DFT results

* rhombohedral In4 S1 Se3 (space group R3m), at 0.5 GPa: rVV10 (remark: without LO-TO splitting) maximum zone-center phonon frequency (no LO-TO splitting) 249 1/cm
* monoclinic Cu2SiS3 (space group Cc), +1.8% shear strain between [010] and [100]: r2SCAN (remark: without LO-TO splitting) maximum zone-center phonon frequency (no LO-TO splitting) 555 1/cm
* trigonal Pb2 S1 Se2 Sn1 (space group P-3m1), +2% biaxial strain in the (10-10) plane, other dimensions held: PET-MAD-S 1.6 (machine-learned potential) (remark: without LO-TO splitting) maximum zone-center phonon frequency (no LO-TO splitting) 183 1/cm
* hexagonal Ni3Sn, +0.8% biaxial strain in the (0001) plane: r2SCAN (remark: without LO-TO splitting) maximum zone-center phonon frequency (no LO-TO splitting) 272 1/cm
* rhombohedral Cd1 Mg1 O2 (space group R3m), at 4 GPa: r2SCAN (remark: without LO-TO splitting) maximum zone-center phonon frequency (no LO-TO splitting) 599 1/cm
* trigonal Br6 Ge1 Rb1 Sb1 (space group P312): PBEsol (remark: without LO-TO splitting) maximum zone-center phonon frequency (no LO-TO splitting) 190 1/cm
* ε-FeSi-type NiSi, -3% biaxial strain in the (001) plane: LDA (remark: without LO-TO splitting) maximum zone-center phonon frequency (no LO-TO splitting) 413 1/cm [measured: NiSi (Pnma): highest zone-centre phonon = 398 cm⁻¹ (film, Raman scattering at room temperature)]
* monoclinic Nb2 O8 Sn1 Sr1 (space group C2/m): r2SCAN (remark: without LO-TO splitting) maximum zone-center phonon frequency (no LO-TO splitting) 908 1/cm
* hexagonal Al3 Pd2 Y1 (space group P6/mmm), +3% biaxial strain in the (10-10) plane: HSE06 (remark: without LO-TO splitting) maximum zone-center phonon frequency (no LO-TO splitting) 430 1/cm
* LiAgSc2Se3Te (space group P1): r2SCAN (remark: without LO-TO splitting) maximum zone-center phonon frequency (no LO-TO splitting) 304 1/cm
* rhombohedral Bi1 I1 Sr2 (space group R-3m): r2SCAN (remark: without LO-TO splitting) maximum zone-center phonon frequency (no LO-TO splitting) 133 1/cm
* In2O3 (space group C2/m), -1.5% uniaxial strain along [100]: r2SCAN (remark: without LO-TO splitting) maximum zone-center phonon frequency (no LO-TO splitting) 662 1/cm [measured: unstrained In2O3 (cubic bixbyite, Ia-3): highest zone-centre phonon = 628 cm⁻¹ (powder, 300 K, Raman scattering)]
* Sn2Ge2SSe3 (space group R3m), -1.5% uniaxial strain along [11-20]: r2SCAN (remark: without LO-TO splitting) maximum zone-center phonon frequency (no LO-TO splitting) 245 1/cm
* orthorhombic Al1 Cu4 Ti1 (space group Cmmm): MACE-MPA-0 (machine-learned potential) (remark: without LO-TO splitting) maximum zone-center phonon frequency (no LO-TO splitting) 300 1/cm
* monoclinic Ag1 Ca1 Se4 Sr1 Y1 (space group P2/m), +1.6% biaxial strain in the (001) plane: PBEsol (remark: without LO-TO splitting) maximum zone-center phonon frequency (no LO-TO splitting) 222 1/cm
* trigonal Ir1 Ru1 Se6 Sr1 (space group P312): HSE06 (remark: without LO-TO splitting) maximum zone-center phonon frequency (no LO-TO splitting) 234 1/cm
* monoclinic Ag2 Ga1 In1 Se2 Te2 (space group C2): r2SCAN (remark: without LO-TO splitting) maximum zone-center phonon frequency (no LO-TO splitting) 223 1/cm
* orthorhombic Ba2 O3 Zn1 (space group Pnma): r2SCAN+D3(BJ)-ATM (remark: without LO-TO splitting) maximum zone-center phonon frequency (no LO-TO splitting) 498 1/cm
* tetragonal B1 Ga1 P2 (space group P-4m2): HSE06 (remark: without LO-TO splitting) maximum zone-center phonon frequency (no LO-TO splitting) 701 1/cm
* cubic Al1 Ga1 Sc2 (space group Fm-3m): r2SCAN (remark: without LO-TO splitting) maximum zone-center phonon frequency (no LO-TO splitting) 286 1/cm
* cubic Ca1 In2 Mg1 (space group Fm-3m): SevenNet-0 (machine-learned potential) (remark: without LO-TO splitting) maximum zone-center phonon frequency (no LO-TO splitting) 160 1/cm
* AlB2-type CaSi2, at 2.5 GPa: HSE06 (remark: without LO-TO splitting) maximum zone-center phonon frequency (no LO-TO splitting) 465 1/cm [measured: CaSi2 (layered Zintl phase, R-3m) at ambient pressure: highest zone-centre phonon = 415 cm⁻¹ (powder, Raman spectroscopy)]
* tetragonal La1 Ni1 Sr2 (space group P4mm): PBEsol (remark: without LO-TO splitting) maximum zone-center phonon frequency (no LO-TO splitting) 142 1/cm
* trigonal As3 Ga6 N1 P2 (space group P3m1): PBEsol (remark: without LO-TO splitting) maximum zone-center phonon frequency (no LO-TO splitting) 573 1/cm
* tetragonal Ru1 Sc2 Zn2 (space group I4/mmm): PBEsol (remark: without LO-TO splitting) maximum zone-center phonon frequency (no LO-TO splitting) 307 1/cm
* tetragonal Pb5 S1 Se3 Te1 (space group I4mm): PBEsol (remark: without LO-TO splitting) maximum zone-center phonon frequency (no LO-TO splitting) 191 1/cm
* tetragonal Ca1 N1 O2 Ta1 (space group P4mm): PBEsol (remark: without LO-TO splitting) maximum zone-center phonon frequency (no LO-TO splitting) 774 1/cm
* beta-CuI (space group P-3m1): rVV10 (remark: without LO-TO splitting) maximum zone-center phonon frequency (no LO-TO splitting) 154 1/cm [measured: CuI (F-43m): highest zone-centre phonon = 133 cm⁻¹ (single crystal, 80 K, Raman)]
* tetragonal P1 Si1 Te2 Ti2 (space group P-4m2), on the lattice of Hf2SiPTe2: HSE06+D3(BJ) (remark: doubtful; without LO-TO splitting) maximum zone-center phonon frequency (no LO-TO splitting) 397 1/cm
* tetragonal YC2 (space group I4/mmm), +1% uniaxial strain along [110]: HISS (remark: without LO-TO splitting) maximum zone-center phonon frequency (no LO-TO splitting) 1780 1/cm
* tetragonal Ni1 Ru1 Sc2 (space group P4/mmm), at 10 GPa: r2SCAN (remark: without LO-TO splitting) maximum zone-center phonon frequency (no LO-TO splitting) 349 1/cm
* tetragonal Cu1 Ge2 Pd1 Sr1 (space group I-4m2), at 8 GPa: HSE06 (remark: without LO-TO splitting) maximum zone-center phonon frequency (no LO-TO splitting) 237 1/cm